Computed values

## CeCo2Si2(100) surface (I4/mmm, #139), 5.8 Å film
GGA-PBE results
computed E$_{g}$: 0.00 eV
experimental value: bulk CeCo2Si2 (I4/mmm): band gap = 0 eV (a metal, no gap)

## NaLaGa8 (C2/m), (010) surface, 4.4 Å film
GGA-PBE results
computed E$_{g}$: 0.00 eV

## orthorhombic CsI$_{3}$ (Pnma, No. 62)
PET-OMAD-S (machine-learned potential) results
average volume per atom: 46.2 Å^3/atom
experimental value: volume = 47.45 Å³/atom (diffraction)

## Sm-type Li, neutral lattice vacancy (V$_{Li}$) (site 2 of 2), periodic cell with 48 atoms
WC results
D(E) averaged from about 0.4 eV below to about 0.4 eV above E$_{F}$: 0.470 states/eV per atom